Simulation summary

According to GGA-PBEsol, Ag2CeN2 (P-3m1) has a heat of formation of -0.30 eV per atom.
According to RPA@r2SCAN, Mn6C (P-31m) (remark: doubtful: it includes the strain energy of another functional's geometry) has a heat of formation of 0.00 eV per atom.
At the GGA-PBEsol level, NbVB2 (P2_1/m) (P21/m chemical order, 60% hetero-pairs) shows an average volume per atom of 10.1 Å3/atom.
According to PET-OMat-S (machine-learned potential), ordered VMn2Ge0.5Si0.5 (P4/mmm) (remark: without LO-TO splitting) has a highest-frequency Γ mode without LO–TO splitting of 345 cm^-1.
According to HSE, IrAu3 (Pm-3m) has an average volume per atom of 16.5 Å3/atom.
According to r²SCAN, Cu2CdSnS3Se (Cc) has a density of states within about 0.4 eV of the Fermi energy of 0.307 states/eV per atom.
At the GGA-PBEsol level, Co2MnNi6 (C2/m) shows a theoretical band gap of 0.00 eV.
When C6H18BGaO (P21/c) at ambient pressure is measured, the volume is 9.26 Å³/atom (190 K, diffraction). At the optB88-vdW level, C6H18BGaO (P2_1/c) (at 0.5 GPa) shows an average volume per atom of 8.2 Å3/atom.
At the GLLB-SC level, ordered Cd0.5Zn0.5Te (P-4m2) ([110] axis strained uniaxially by +3%) shows a harmonic mean of the directional hole effective masses of 0.203 m_0.
At the r²SCAN level, Ni4BGe (P4/mmm) (in the Ni4BSi lattice) shows an incompressibility of 244 GPa.
According to TM, AlVNb2O8 (Cm) (collinear AFM, moments changing sign from one (010) plane to the next) has a theoretical band gap of 0.60 eV.
According to HSE, Hg3Zn3S4Se2 (P3m1) ([11-20] axis strained uniaxially by +0.75%) has a theoretical band gap of 0.71 eV.
In the lab, MnNi2Ga (L2_1, Fm-3m) shows an ordered moment of 2.74 μB (for Mn, extrapolated to 0 K, polarised neutron scattering). At the PBEsol+SOC level, MnNi2Ga (P4/mmm) shows a density of states within about 0.2 eV of the Fermi energy of 0.503 states/eV per atom, a largest local spin magnetic moment μ_spin of 3.303 Bohr magnetons and a maximum absolute site-resolved orbital moment m_orb of 0.031 Bohr magnetons.
According to MACE-MPA-0 (machine-learned potential), HfTaSi4C6 (Cm) has an incompressibility of 159 GPa.
At the r²SCAN level, Mo2FeB2 (P4/mbm) (+2.4% biaxial (110) strain at constant perpendicular cell length) shows a theoretical band gap of 0.00 eV.
At the GGA-PBEsol level, Sb2GaP2As (Immm) (at 10 GPa) shows a density of states within about 0.2 eV of the Fermi energy of 0.377 states/eV per atom.
According to r²SCAN, PdNiCuSb (Pmmm) has an average volume per atom of 14.4 Å3/atom.
According to BLYP, VAg4 (C2/m) has a density of states within about 0.4 eV of the Fermi energy of 0.714 states/eV per atom and a largest local spin magnetic moment μ_spin of 2.322 Bohr magnetons.
According to DFT-LDA, C6H8N8O8 (C2/m) has a harmonic mean of the directional hole effective masses of 1.399 m_0.
At the HSE06+D3 level, SF6 (Im-3m) (at 6 GPa) (remark: without LO-TO splitting) shows a highest-frequency Γ mode without LO–TO splitting of 924 cm^-1.
At the HSE level, ordered AgTlS1.5Te0.25Se0.25 (P1) ([001] axis strained uniaxially by +3.6%) shows a theoretical band gap of 0.28 eV.
As measured, KMnCl3 (α, Pnma) at ambient pressure has an ordered moment of 4.6 μB (for Mn). According to GGA-PBEsol, KMnCl3 (Pm-3m) (at 4 GPa) has a harmonic mean of the directional hole effective masses of 0.858 m_0 and a largest local spin magnetic moment μ_spin of 4.143 Bohr magnetons.
According to GGA-PBEsol, Li3SbO4 (I4/mmm) has a ρ_calc of 4.654 g/cm^3, a mean NN distance of 2.016 angstrom, a unit-cell parameter a of 4.149 angstrom, a lattice parameter c of 8.565 angstrom and an avg. NN distance at the Sb site (6 neighbors) of 2.019 angstrom.
When C5H3ClN2O2 (P1) at ambient pressure is measured, the volume is 11.50 Å³/atom (100 K, diffraction). According to DFT-LDA, C5H3ClN2O2 (P1) (at 4 GPa) has an average volume per atom of 9.0 Å3/atom.